DFT results

At the GGA-PBEsol level, Co$_3$Pd$_5$ (space group P4/mmm) (under biaxial strain of -3% in the (001) plane) shows a volume of 13 Å³ per atom.
According to PET-OMat-S (machine-learned potential), U$_2$Fe$_2$Sn (space group P4/mbm) has a volume of 18 Å³ per atom. In experiments on U2Fe2Sn (P4/mbm), the volume is 18.34 Å³/atom (diffraction).
According to HSE06 hybrid DFT, In$_3$Al$_2$Sb$_3$As$_2$ (space group Cm) (pressurized to 0.5 GPa) has a volume of 29 Å³ per atom.
At the r2SCAN+D3(BJ) level, carbon disulfide (space group P4$_2$/mnm) (pressurized to 2 GPa) shows a volume of 22 Å³ per atom.
At the r2SCAN meta-GGA level, Zr$_2$RuGe$_2$ (space group P4/mbm) (+1% uniaxial deformation along [110]) shows a volume of 18 Å³ per atom.
According to WC, MnPdGa$_2$ (space group P4/mmm) (remark: not the ground state) has a volume of 14 Å³ per atom.
According to HISS, La$_8$Y$_2$Sb$_2$SeS$_3$ (space group C2/m) has a volume of 31 Å³ per atom.
At the HSE06 hybrid DFT level, Li$_2$HgSiS$_3$Se (space group Cm) (Cm-ordered, unlike-pair fraction 67%) shows a volume of 21 Å³ per atom.
At the PET-MAD-S 1.6 (machine-learned potential) level, potassium hexafluoroiodate (space group R-3m) shows a volume of 18 Å³ per atom.
According to HSEsol, niobium monosulfide (space group P-6m2) (under biaxial strain of -2% in the (10-10) plane) has a volume of 15 Å³ per atom. Measurements on unstrained NbS (P-6m2) find a volume of 15.55 Å³/atom (diffraction).
At the GFN1-xTB (tight binding) level, ordered Ge$_{0.5}$Si$_{0.5}$C (space group R3m) (pressurized to 3 GPa) shows a volume of 12 Å³ per atom.
At the GGA-PBEsol level, tetragonal spinel ZnV$_2$O$_4$ (pressurized to 6 GPa) shows a volume of 10 Å³ per atom. Experimentally, ZnV2O4 (Fd-3m) at ambient pressure has a volume of 10.62 Å³/atom (diffraction).
According to r2SCAN meta-GGA, MoV2Ge (space group Ama2) has a volume of 14 Å³ per atom.
According to r2SCAN+D3(BJ)-ATM+SOC, AuAg$_4$Zn$_4$ (space group I4/mmm) has a volume of 16 Å³ per atom.
According to GGA-PBEsol, Sr4Ti4O11 (space group Amm2) has a volume of 13 Å³ per atom.
According to HSE06 hybrid DFT, W3Pt2Ni (space group P4/mmm) has a volume of 14 Å³ per atom.
According to rev-vdW-DF2, Hf$_3$VS$_2$Se$_6$ (space group P3m1) has a volume of 23 Å³ per atom.
At the r2SCAN meta-GGA level, CsKGa2Pb2 (space group P4mm) shows a volume of 35 Å³ per atom.
According to rVV10, C$_4$H$_{10}$Se (space group P2$_1$) (pressurized to 4 GPa) has a volume of 8 Å³ per atom.
According to HSE06 hybrid DFT, MnRhCoAl (space group F-43m) has a volume of 13 Å³ per atom.
At the GGA-PBEsol level, AgAu$_5$In$_4$Sb$_4$ (space group P-1) (pressurized to 6 GPa) shows a volume of 22 Å³ per atom.
According to r2SCAN meta-GGA, Cd$_3$HgSeS$_3$ (space group Amm2) has a volume of 26 Å³ per atom.
According to r2SCAN meta-GGA, InGa$_2$B$_2$As$_5$ (space group R3m) has a volume of 20 Å³ per atom.
At the HSE06 hybrid DFT level, ordered Sn$_{0.5}$Si$_{0.5}$O$_2$ (space group P6$_3$) shows a volume of 20 Å³ per atom.
At the r2SCAN+rVV10 level, Rh$_8$CuNi (space group P4/mmm) (pressurized to 16 GPa) shows a volume of 12 Å³ per atom.
At the SCAN level, WC-type ruthenium monoboride shows a volume of 10 Å³ per atom.
According to GGA-PBEsol, Cs$_2$CdPbO$_4$ (space group P-1) has a volume of 18 Å³ per atom.
At the GGA-PBEsol level, Sr$_2$MnO$_3$ (space group C2/c) (under biaxial strain of +2% in the (001) plane) (remark: not the ground state) shows a volume of 16 Å³ per atom.
According to GGA-PBEsol, B2 W$_{0.5}$Mo$_{0.5}$ (space group Pm-3m) (under biaxial strain of +2% in the (001) plane) has a volume of 16 Å³ per atom.
At the GGA-PBEsol level, Sc$_2$TaNbN$_4$O$_2$ (space group Pm) shows a volume of 12 Å³ per atom.
At the r2SCAN meta-GGA level, Ca4MgCdP2As2 (space group Cm) (-0.5% biaxial strain in the (001) plane) shows a volume of 25 Å³ per atom.
At the r2SCAN+rVV10+SOC level, SRO (space group P6$_3$mc) (pressurized to 15 GPa) shows a volume of 12 Å³ per atom. Experiment gives SrRuO3 (Pnma) at ambient pressure a volume of 12.08 Å³/atom (diffraction).